First-principles data

Task: estimate the r2SCAN+rVV10 result for an ultrathin sheet of KPb2C2O6F (space group #194) (2 layers).
Answer: energy of cleavage 0.7 J m⁻²

Task: estimate the r2SCAN-L result for L12 Fe3Ga.
Answer: mean density of states in a window of roughly ±0.4 eV centred on E_F 0.517 states/eV per atom, spin polarisation of the electronic states near the Fermi level -39.86 % and highest spin magnetic moment among all atomic sites 2.438 μ_B
Measurements on Fe3Ga (Fm-3m) find an ordered moment of 1.7 μB (for Fe).

Q: What does r2SCAN give for a nitrogen atom occupying an oxygen lattice site (1-fold site) in ordered Ba0.5Sr0.5SO4 (space group #164) (1 in 24)?
A: The total magnetic moment per cell is 1 μ_B and the highest spin magnetic moment among all atomic sites is 0.510 μ_B.

Q: What does PBEsol give for the (10-10) surface of BaCu2Al (space group R-3m) (6.2 Å film)?
A: The mean density of states in a window of roughly ±0.2 eV centred on E_F is 0.590 states/eV per atom.

Q: What does rev-vdW-DF2 give for a sheet of PdP2S6 (space group C2) (1 layer)?
A: The ionization energy is 6.3 eV.

Task: estimate the r2SCAN result for a neutral copper vacancy (site 3 of 6) in Cu11Ga3 (space group #6) (28-atom cell).
Answer: mean density of states in a window of roughly ±0.4 eV centred on E_F 0.296 states/eV per atom

Task: estimate the rVV10 result for a phosphorus atom occupying a sulfur lattice site (site 3 of 3) in ZrSn2S3Se3 (space group #156) (1 in 12) (remark: doubtful: the cell isn't fully relaxed).
Answer: substitution energy 1.8 eV

Task: estimate the r2SCAN result for an aluminum atom occupying a tin lattice site (site 3 of 8) in ordered Sn0.5Ge0.4375Si0.0625 (space group #1) (1 in 16).
Answer: substitution energy -0.1 eV

Q: What does PBEsol give for the (001) surface of LaCoGe2 (space group Cmcm) (8.4 Å film)?
A: The WF is 4.0 eV.

Task: estimate the LDA result for ordered GaTe0.5Se0.5 (space group #2).
Answer: calculated energy separation between the highest filled and lowest empty states 0.102 eV

Task: estimate the r2SCAN+D3(BJ)-ATM result for YPdTl (space group #157).
Answer: mean density of states in a window of roughly ±0.4 eV centred on E_F 0.576 states/eV per atom

Task: estimate the HISS result for the (010) face of CuCd2InSe4 (space group #8) (8.4 Å film).
Answer: calculated energy band gap 2.1 eV
In the lab, bulk CuCd2InSe4 (alloy, F-43m) shows a band gap of 1.05 eV.

Q: What does r2SCAN+SOC give for the (100) surface of TaPd3 (space group Pmmn) (4.5 Å film) (remark: doubtful: it includes the strain energy of another functional's geometry)?
A: The surface energy σ is 1.9 J m⁻².

Task: estimate the PBEsol result for a tin atom occupying a gallium lattice site (site 4 of 4) in ordered GaAs0.5Sb0.5 (space group #1) (1 in 16).
Answer: calculated energy separation between the highest filled and lowest empty states 0.000 eV

Task: estimate the BEEF-vdW result for the (001) face of MoCo8 (space group #139) (5.2 Å film) (remark: doubtful).
Answer: WF 4.9 eV

Task: estimate the r2SCAN result for a scandium atom occupying a molybdenum lattice site in ZrMo2VS8 (space group #44) (1 in 4) (remark: doubtful: it includes the strain energy of another functional's geometry).
Answer: substitution energy -0.3 eV

Q: What does HSE06 give for the (001) face of TiGa (space group #141) (19.2 Å film)?
A: The mean density of states in a window of roughly ±0.2 eV centred on E_F is 0.460 states/eV per atom.

Q: What does PBEsol+DMFT give for a tellurium atom occupying a phosphorus lattice site in Ni5ZnP (space group #123) (1 in 4)?
A: The maximum dynamically screened moment of a d shell in the paramagnetic state is 0.165 μ_B and the maximum short-time (τ = 0) d-shell moment is 0.980 μ_B.

Q: What does PBEsol give for Sc3Pt2In (space group #123)?
A: The minimum optical phonon frequency ω_min at the Γ point (imaginary modes negative) is 51.99 cm^-1.

Task: estimate the PBEsol result for Sc5RhPd4 (space group #123) (remark: doubtful: the k-mesh, or the interpolation on it, may be too coarse).
Answer: mean density of states in a window of roughly ±0.2 eV centred on E_F 0.633 states/eV per atom

Task: estimate the r2SCAN result for the (010) face of Ga5NPAs3 (space group #8) (7.6 Å film).
Answer: surface energy σ 0.6 J m⁻²

Q: What does HISS give for the (010) face of GaAlS2Se (space group #8) (7.5 Å film)?
A: The CBM depth below vacuum is 3.6 eV.

Task: estimate the optPBE-vdW result for CoRhAs2P2 (space group #7).
Answer: absorption edge at α = 10 μm⁻¹ 0.962 eV, spectral reflectance at 589 nm 50.23 %, index of refraction at 589 nm 5.210, absorption index k at 589 nm 1.820, index of refraction at 193 nm 1.424 and absorption index k at 193 nm 2.498

Q: What does HSE06 give for the (001) face of Sc6MnGa5 (space group #71) (13.9 Å film)?
A: The WF is 4.0 eV.

Task: estimate the PBEsol result for the (010) face of TlHClBr (space group #8) (7.5 Å film).
Answer: surface energy σ 0.1 J m⁻²

Task: estimate the r2SCAN result for the (010) face of Cs2CaCd2S4 (space group #12) (4.2 Å film).
Answer: surface energy σ 0.5 J m⁻²

Task: estimate the HSE06 result for Ca3AuSn3Ge2 (space group #157).
Answer: mean density of states in a window of roughly ±0.4 eV centred on E_F 0.335 states/eV per atom

Task: estimate the PBEsol result for a chlorine atom occupying a fluorine lattice site (next to 1 V) in Cs2VF4 (space group #139) (1 in 20) (remark: not the ground state).
Answer: total magnetic moment per cell 15 μ_B and highest spin magnetic moment among all atomic sites 2.334 μ_B

Task: estimate the r2SCAN result for Lu substituting for La in La2NiCuGe2 (space group P-6m2) (1 in 8).
Answer: substitution energy 0.3 eV

Q: What does PBEsol give for the (010) face of Cs2PdAuO4 (space group #38) (7.8 Å film)?
A: The mean density of states in a window of roughly ±0.2 eV centred on E_F is 0.730 states/eV per atom.

Task: estimate the r2SCAN result for the (100) surface of HfPt7 (space group I4/mmm) (7.9 Å film).
Answer: mean density of states in a window of roughly ±0.2 eV centred on E_F 0.900 states/eV per atom

Q: What does r2SCAN+SOC give for the (100) face of Ag8Ge (space group #139) (12.9 Å film)?
A: The WF is 4.1 eV.